Compound	Space group	Case	Functional	Remark	Result	measured
KOH	Cmc21	-	r2SCAN+rVV10	-	volume 13.2 A^3/atom	KOH (P21/c): volume 14.04 Å³/atom (diffraction)
cubic SnIrLi₂	F4̄3m	-	r2SCAN+rVV10	-	compression modulus 105 GPa	-
Cu3SiO4	P4/n	-	r2SCAN+U	-	magnetic moment 0.00 μB per atom	-
(202̄1)-oriented hexagonal CuHo₃GeS₇ surface	P6₃	-	r²SCAN	-	γ_surf 0.76 J m⁻²	-
tetragonal GeMoO₄	I4₁md	-	r²SCAN	-	magnetic moment 0.33 μB per atom	-
rocksalt CdO	-	-	r²SCAN	-	ρ_calc 8.18 g cm⁻³; decomposition energy (negative if stable) -339 meV per atom; cohesive energy per atom 3.21 eV atom⁻¹	density 8.15 g/cm³ (rock-salt), cohesive energy 147.5 kcal/mol (rock salt)
(001)-oriented orthorhombic Ru₅MnTi₆ surface	Immm	spin polarization neglected	r²SCAN	-	γ_surf 2.80 J m⁻²	-
hexagonal Al₃IrTi₂	P6₃/mmc	-	r²SCAN	-	ρ_calc 6.59 g cm⁻³; decomposition energy (negative if stable) 56 meV per atom; cohesive energy per atom 5.26 eV atom⁻¹; DOS at the Fermi level 0.51 per eV per atom	-
monoclinic SnCd₃Rb₂As₄	Cm	-	r2SCAN+rVV10	-	compression modulus 35 GPa	-
(001)-oriented tetragonal Al₂Nb₃ surface	I4/mmm	-	r²SCAN	-	γ_surf 2.14 J m⁻²	-
glaserite-type MoTl₂O₄	-	-	r²SCAN	-	volume 19.8 A^3/atom	volume 19.68 Å³/atom (350 K, diffraction)
trigonal Ir₂GaO₆	P321	-	r²SCAN	the magnetic order is undecided	maximum local magnetic moment 0.54 μ_B; saturation magnetization 0.00 T; Fermi-level spin polarization magnitude 0.00 %; FM stabilisation energy against the most favourable competing order -2 meV per magnetic atom	-